Calculated properties

| Crystal | Symmetry | Method | Result | experiment |
|---|---|---|---|---|
| wolframite-type magnesium molybdate | P2/c | HSE06+D3 | unit-cell parameter a 4.650 Å; unit cell dimension b 5.638 Å; length of lattice vector c 4.843 Å; crystallographic angle β 90.03 deg | - |
| CrB-type niobium monoboride | Cmcm | r²SCAN | unit-cell parameter a 3.299 Å; unit cell dimension b 8.744 Å; length of lattice vector c 3.166 Å | a = 3.297, b = 8.722, c = 3.165 Å (on the paper's own axes) |
| rock salt sodium iodide | - | r2SCAN+D3 | unit-cell parameter a 6.390 Å | a = 6.46 Å (300 K) |
| CsCl-type ScPd | - | PBE0 | unit-cell parameter a 3.300 Å | a = 3.283 Å (CsCl type) |